compound  symmetry  case  method  remark  result  measured
YCo₂Si₂  I4/mmm, tetragonal  (100) slab, 5.7 Å thick film  MS-B86bl  doubtful: it includes the strain energy of another functional's geometry  surface formation energy 2.32 J m⁻²  -
MnFe₂Ni  P4mm, tetragonal  -  DFT (PBEsol)  doubtful  magnetization M 0.65 μB/atom  -
Lu₂Ge₂O₇  C2/m, monoclinic  -  SevenNet-0 (machine-learned potential)  -  V/N 13.8 Å³ per atom  Lu2Ge2O7 (P41212): volume 12.43 Å³/atom (diffraction)
PdNiGeSi  Pmc21  -  DFT (PBEsol)  -  density of states within about 0.2 eV of the Fermi energy 0.251 states/eV per atom  -
Y₂NiF₈  C2/m, monoclinic  -  SOGGA  -  magnetization M 0.18 μB/atom  -
Fe4CoGa  P4/mmm  -  HSE12s  -  calculated bandgap energy 0.00 eV  -
B-V2O5  C2/c  Mo substituting for V, 1 in 12  r2SCAN meta-GGA  -  total spin magnetic moment of the cell 1 μB; largest single-site spin moment (m_max) 0.365 μB  -
HfTi₃C₂As₂  P3m1, trigonal  (11-20) slab, 8.0 Å thick film  r2SCAN meta-GGA  -  calculated bandgap energy 0.00 eV  -
Hf4Ta4GaSi3  P2  -  DFT (PBEsol)  -  formation enthalpy -0.61 eV per atom  -
SnSi₁₃  I-4m2, tetragonal  neutral vacant Si site (Va_Si) (site 3 of 7), 28-atom supercell, Sn-rich conditions  DFT (PBEsol)  -  energy of formation 2.87 eV  -
SnGe₂  C2/m, monoclinic  -  r2SCAN+rVV10  -  density of states within about 0.4 eV of the Fermi energy 0.057 states/eV per atom  -
Cu₈Sb  -  thin film exposing the (110) face, thickness of about 11 Å, with substitution of the outermost Cu by Mn  HSE06 hybrid DFT  -  magnetization M 1.43 μB/atom  -
Nb₂WMo₆  C2/m, monoclinic  (100) slab, 12.1 Å thick film  DFT (PBEsol)  -  electron work function 4.03 eV  -
Nb₂WS₄Se₂  -  Sb substitutional on Se (Sb_Se) in a sheet, 1 out of 8  DFT (PBEsol)  doubtful  electron work function 5.76 eV  -
Mo₄Ni₃  Cmmm, orthorhombic  Fe substitutional on Mo (Fe_Mo) (15-fold site), 1 out of 16  HSE06 hybrid DFT  -  spin polarization near the Fermi level 7.24 %; total spin magnetic moment of the cell 12.36 μB; largest single-site spin moment (m_max) 3.431 μB  -
TaW₂N₃  P3m1, trigonal  O substitutional on N (O_N) (site 3 of 6), 1 out of 24  MS0  -  density of states within about 0.4 eV of the Fermi energy 0.589 states/eV per atom  -
Be₂SeTe  I-42d, tetragonal  (110) slab, 5.7 Å thick film  HSE03  -  calculated bandgap energy 2.02 eV  -
Pb3S2Te  C2/c  In substituting for Pb (site 1 of 2), 1 in 18  DFT (PBEsol)  doubtful  energy of substitution 0.35 eV  -
Ir2AgZn9  P4/mmm  Cd substituting for Zn (site 1 of 4), 1 in 36  HSE06 hybrid DFT  doubtful: it includes the strain energy of another functional's geometry  energy of substitution 0.16 eV  -
double perovskite La₂FeCoO₆  R-3, rhombohedral  Ge substitutional on Co (Ge_Co), 1 out of 4  r2SCAN meta-GGA  -  total spin magnetic moment of the cell 19 μB; largest single-site spin moment (m_max) 3.843 μB  -
MgNb₂Ir₂  P4/mbm, tetragonal  (100) slab, 7.6 Å thick film  HSE06 hybrid DFT  -  density of states within about 0.2 eV of the Fermi energy 0.648 states/eV per atom  -
CeS₂  P4/nmm, tetragonal  P substitutional on S (P_S) (8-fold site), 1 out of 16  DFT (PBEsol)  -  unit-cell edge length a 3.965 angstrom; c lattice constant 7.688 angstrom; average of the 8 shortest interatomic distances from the doping site 2.702 angstrom; change in cell volume per atom -0.002 %  -
β-Sr2SiO4  P21/c  H substituting for O (site 3 of 4), 1 in 16  DFT (PBEsol)  -  energy of substitution 6.38 eV  -
Nb₄Pd₄Si₃Ge  Pm, monoclinic  -  PET-OMat-S (machine-learned potential)  -  K_0 186 GPa  -
lithium azide (LiN3)  C2/m  (010) surface, 6.6 Å film  HISS  -  ionization potential (IP) 7.25 eV  -
LaPdSn  Pnma  -  r2SCAN+SOC  -  density of states within about 0.4 eV of the Fermi energy 0.657 states/eV per atom  -
Au₂CuSn₄  C2/m, monoclinic  (001) slab, 17.6 Å thick film  rev-vdW-DF2  -  electron work function 4.49 eV  -
Mg2ZnTe3  Cc  I substituting for Te (site 2 of 3), 4.17% I  DFT (PBEsol)  -  unit-cell edge length a 7.733 angstrom; lattice constant b 13.47 angstrom; c lattice constant 7.744 angstrom; average of the 4 shortest interatomic distances from the doping site 2.969 angstrom; change in cell volume per atom 0.857 %  -
InGa₂P₂Sb  Imm2, orthorhombic  (010) slab, 8.2 Å thick film  HSEsol  -  ionization potential (IP) 4.75 eV  -
InVSe₂  P-6m2, hexagonal  (11-20) slab, 8.2 Å thick film  HSE06 hybrid DFT  -  density of states within about 0.2 eV of the Fermi energy 0.344 states/eV per atom  -
Sr₂UCu₂S₅  C2/m, monoclinic  (010) slab, 3.9 Å thick film  HSE06 hybrid DFT  -  EA 2.40 eV  -
RhIrB2O6  R-3  Pt substituting for Ir, 1 in 4  DFT (PBEsol)  -  calculated largest energy gap near the Fermi level 0.723 eV; calculated HOMO-LUMO energy gap ΔE_HL 0.000 eV  -